DFT results

According to GGA-PBEsol, TaP [P63/mmc] has a volume of 15 Å³/atom.
At the r²SCAN level, CuPbK₂Cl₆ [Fm-3m, #225] shows a volume of 28 Å³/atom.
At the GFN1-xTB (tight binding) level, 14H-SiC (-1.2% biaxial strain in the (0001) plane) shows a volume of 11 Å³/atom. In experiments on unstrained SiC (P3m1), the volume is 10.35 Å³/atom (diffraction).
According to PET-OMat-S (machine-learned potential), AlWNbC [P-6m2, #187] (at 8 GPa) has a volume of 14 Å³/atom.